DFT results

formula, space group, system, experiment, method, remark, result
NbS2, C2/m, -, "NbS2 (P63/mmc): band gap = 0 eV (a metal, no gap)", HISS, -, calculated band gap Eg 0.00 eV
SrMg2Zn2, C2/m, -, -, hybrid DFT (HSE06), -, E_form -0.12 eV/atom
monoclinic In3P2As, "C2/m, no. 12", -, -, PET-OMAD-S (machine-learned potential), -, volume 26.5 Å^3/atom
hexagonal Mo2Co3Pt, "P-6m2, no. 187", -, -, DFT (r2SCAN), without LO-TO splitting, highest optical phonon frequency at Γ 270 cm⁻¹
cubic RhSn2, "Fm-3m, no. 225", (001)-plane biaxial strain: +1%, unstrained RhSn2 (I4/mcm): volume = 19.37 Å³/atom (diffraction), DFT-PBEsol, -, volume 21.2 Å^3/atom
monoclinic Cd5S4Se, "Cm, no. 8", -, -, DFT-PBEsol, -, hole effective mass (harmonic mean over directions) 0.251 m_0; polycrystalline shear modulus in the Voigt-Reuss-Hill approximation 17.15 GPa; Hill Young's modulus EH 46.93 GPa; Poisson's ratio (Hill) 0.368; longitudinal wave speed cL in a polycrystal 4.040 km s⁻¹
chalcopyrite AgAlTe2, -, "+1.6% uniaxial deformation along [110], cell otherwise fixed", -, DFT (r2SCAN), without LO-TO splitting, highest optical phonon frequency at Γ 307 cm⁻¹
rhombohedral GaAlAsSb, "R3m, no. 160", "under biaxial strain of -3% in the (0001) plane, other dimensions fixed", -, DFT-PBEsol, -, strain-induced change in total energy 23.17 meV per atom; average of the two in-plane principal stresses (tension taken as positive) -4.871 GPa
tetragonal NiCuIn4, "P4/mmm, no. 123", -, -, SevenNet-0 (machine-learned potential), -, incompressibility 71 GPa
orthorhombic HfRu2TiO8, "Cmm2, no. 35", -, -, PET-OMAD-S (machine-learned potential), -, volume 10.9 Å^3/atom
AgGaTeS, I212121, -, -, DFT (r2SCAN), -, volume 25.7 Å^3/atom
trigonal TaSnSSe3, "P3m1, no. 156", sheared by +1.5% between the [11-20] and [1-100] axes, -, HSE06+D3(BJ), -, calculated band gap Eg 0.00 eV
Cu2HfP2, P-3m1, -, -, hybrid DFT (HSE06), -, volume 15.4 Å^3/atom
2H-TaSe2, P63/mmc, -0.8% uniaxial strain along [1-100], -, r²SCAN+D3(BJ), without LO-TO splitting, highest optical phonon frequency at Γ 269 cm⁻¹
orthorhombic Sc2SiGe, "Amm2, no. 38", sheared by +1.12% between the [010] and [001] axes, -, DFT (LDA), -, DOS within ~0.2 eV of EF 0.531 states/eV per atom; mean magnitude of the group velocity on the Fermi surface 4.207 10⁵ m/s
tetragonal In2Ga3AlP6, "P-4m2, no. 115", -, -, DFT (r2SCAN), -, "minimum optical phonon frequency ω_min at the Γ point (imaginary modes negative) 56.97 cm⁻¹; κl,avg (300 K) 35.00 W/m·K; κL perpendicular to c at 300 K 40.41 W/m·K; lattice thermal conductivity κL along c at 300 K 24.19 W/m·K; average κL at 300 K (isotopically pure) 35.96 W/m·K"
C3Ge2Si, Imm2, -, -, GFN1-xTB (tight binding), without LO-TO splitting, highest optical phonon frequency at Γ 892 cm⁻¹
Al2PAs, R-3m, +0.8% biaxial strain in the (0001) plane, -, hybrid DFT (HSE06), -, calculated band gap Eg 0.00 eV
trigonal Cr6N, "P-31m, no. 162", same cell size and shape as Cr6O, -, PBEsol+DMFT, -, calculated band gap Eg 0.00 eV
rhombohedral Cd4ZnS4Se, "R3m, no. 160", "under biaxial strain of +3.6% in the (0001) plane, other dimensions fixed", -, HISS+SOC, -, calculated band gap Eg 2.23 eV
V2MoFe, Fm-3m, -, -, HISS, -, incompressibility 251 GPa
tetragonal TaAgGa, "P4/nmm, no. 129", -, -, PET-MAD-S 1.6 (machine-learned potential), -, minimum optical phonon frequency ω_min at the Γ point (imaginary modes negative) 50.94 cm⁻¹
tetragonal TiVSi, "P4/nmm, no. 129", +2% uniaxial strain parallel to [100], -, DFT (r2SCAN), without LO-TO splitting, highest optical phonon frequency at Γ 413 cm⁻¹
tetragonal AgHg2GaS4, "I-42m, no. 121", (001)-plane biaxial strain: -1%, -, DFT (LDA), -, minimum optical phonon frequency ω_min at the Γ point (imaginary modes negative) 27.39 cm⁻¹
monoclinic In10PN, "P2/m, no. 10", -, -, DFT-PBEsol, "doubtful: the cells may differ in a second way, such as a distortion that only some of them made, so their differences needn't come from the stated change; without LO-TO splitting", highest optical phonon frequency at Γ 342 cm⁻¹
HgGa4As4Se, R3m, -, -, hybrid DFT (HSE06), -, calculated band gap Eg 0.90 eV
WMoSn, I4/mmm, "+1% biaxial strain in the (001) plane, other dimensions held", -, HSE12s, -, DOS within ~0.2 eV of EF 0.238 states/eV per atom; strain-induced change in total energy 5.248 meV per atom; average of the two in-plane principal stresses (tension taken as positive) 4.492 GPa
trigonal HfTi2SiC4, "P3m1, no. 156", "under biaxial strain of +1.6% in the (0001) plane, other dimensions fixed", -, DFT (LDA), -, strain-induced change in total energy 7.540 meV per atom; average of the two in-plane principal stresses (tension taken as positive) 6.426 GPa
tetragonal LuInV2O8, "I-4, no. 82", -, -, PET-OMAD-S (machine-learned potential), -, "polycrystalline shear modulus in the Voigt-Reuss-Hill approximation 54.39 GPa; Hill Young's modulus EH 145.3 GPa; largest normal-mode wavenumber at the simulation cell's Brillouin-zone center 792.6 cm⁻¹; energy of mixing ΔE_mix (reference states: LuVO4 and InVO4, both in space group I41/a) 2.293 meV per atom; Poisson's ratio (Hill) 0.336; longitudinal wave speed cL in a polycrystal 5.819 km s⁻¹"
tetragonal SrCa2AuN, "P4/mmm, no. 123", -, -, LAK, -, DOS within ~0.2 eV of EF 0.509 states/eV per atom
monoclinic YCdIn2, "C2/m, no. 12", -, -, MACE-MPA-0 (machine-learned potential), -, volume 24.7 Å^3/atom
rhombohedral MgSiF6, "R-3, no. 148", -, -, hybrid DFT (HSE06), -, calculated lowest direct band-gap energy E_dir 10.13 eV